Computed values

[DFT (LDA)] manganese carbide Mn2C in P63/mmc, No. 194, lattice parameters set to Mn2N values: density of electronic states g(E) within roughly 0.2 eV on either side of the Fermi level = 0.510 states/eV per atom
[rev-vdW-DF2] AlSbSe in Cm, No. 8: m_e* = 0.53 m_e
[DFT-r2SCAN] Sc2VAsO8 in Amm2, +1.5% biaxial strain in the (001) plane: optical transition energy (median) = 7.616 eV, strain energy per atom = 3.207 meV/atom, average of the two in-plane principal stresses (tension taken as positive) = 2.817 GPa
[rMS-RPBEl] Ag8Al3Ga3 intermetallic in Pm, No. 6, Pm ordered phase, 29% dissimilar pairs (remark: doubtful: it includes the strain energy of another functional's geometry): E − E(Pm order, 67% unlike pairs) = -3.139 meV/atom
[DFT-r2SCAN] Zn4PbGeO8 in C2/m: formation energy = -1.5 eV atom⁻¹
[PET-OMAD-S (machine-learned potential)] InGeP in R3m, No. 160: VRH shear modulus G = 15.96 GPa, E_VRH = 42.05 GPa, energy difference ΔE with respect to the P63mc phase = 19.28 meV/atom, Poisson's ratio ν_H in the Hill approximation = 0.317, polycrystalline longitudinal elastic wave velocity v_l = 3.306 km/s, isotropic aggregate V_S = 1.710 km/s
[DFT-r2SCAN] Ti2NbVO8F2 in Cm, No. 8: average volume per atom = 15 A^3/atom
[PBEsol+SOC] PuB12 (plutonium dodecaboride) in Fm-3m, No. 225, +3% [001] uniaxial strain: density of electronic states g(E) within roughly 0.4 eV on either side of the Fermi level = 0.271 states/eV per atom, largest local spin magnetic moment μ_spin = 3.804 Bohr magnetons, max. abs. orbital moment on a single atom = 1.528 Bohr magnetons
[WC] TiAl3-type VPt3: total magnetic moment per atom = 0.1 μB per atom [experimental value: saturation moment per atom = 0.025 μB (4.2 K, high-field magnetization to 150 kOe)]
[DFT-r2SCAN] SrBi4O6Br2 in I4/mmm (remark: doubtful: it includes the strain energy of another functional's geometry): formation energy = -1.6 eV atom⁻¹
[DFT-PBEsol] GaSbAl4N2P4 in Cm, No. 8: m_e* = 0.34 m_e
[PET-MAD-S 1.6 (machine-learned potential)] Sc2Ru4GaIn in P4/mmm: C44 = 68.95 GPa, Poisson's ratio ν_H in the Hill approximation = 0.323, polycrystalline longitudinal elastic wave velocity v_l = 5.240 km/s, isotropic aggregate V_S = 2.678 km/s, Debye characteristic temperature from elastic data = 357.7 K
[DFT-r2SCAN] Al4GeO4 in Cmc21: m_e* = 0.32 m_e
[DFT-PBEsol] Hf3NbCN3 in Amm2, No. 38: average volume per atom = 11 A^3/atom
[AFQMC] CS2 (carbon disulphide) in R-3m, No. 166: cohesive energy per atom = 4.184 eV atom⁻¹
[PET-OMAD-S (machine-learned potential)] Nb2GaC (niobium gallium carbide) in R3m, No. 160: VRH shear modulus G = 98.15 GPa, E_VRH = 247.2 GPa, C11 = 285.6 GPa, C12 = 92.53 GPa, C13 = 125.6 GPa, C33 = 285.2 GPa
[DFT-HSE06] Mg5PbSSe5 in R3, No. 146: computed minimum direct energy gap = 2.873 eV
[DD-PBE0] Ba3GeS4 in P4/mmm, on the lattice of Ba3SnS4: computed E_g = 2.0 eV
[DFT-HSE06] RaO (radium oxide) in P63mc, No. 186: average volume per atom = 28 A^3/atom
[DFT-PBEsol] erbium copper oxide ErCuO3 in R-3c, No. 167 (remark: not the ground state): total magnetic moment per atom = 0.6 μB per atom
[r²SCAN+D3(BJ)] C34H20F4O2 in P-1, No. 2, under 4.5 GPa: average volume per atom = 8 A^3/atom [experimental value: C34H20F4O2 (P-1) at ambient pressure: volume = 10.09 Å³/atom (93 K, diffraction)]
[MACE-MPA-0 (machine-learned potential)] barium nickel zinc silicide Ba2NiZn3Si2 in P3m1, No. 156: bulk modulus B_0 = 50 GPa
[LDA+U] sodium uranium fluoride Na2UF6 in Immm, No. 71: total magnetic moment per atom = 0.2 μB per atom
[WC] Rh7In in Fm-3m: density of electronic states g(E) within roughly 0.2 eV on either side of the Fermi level = 1.076 states/eV per atom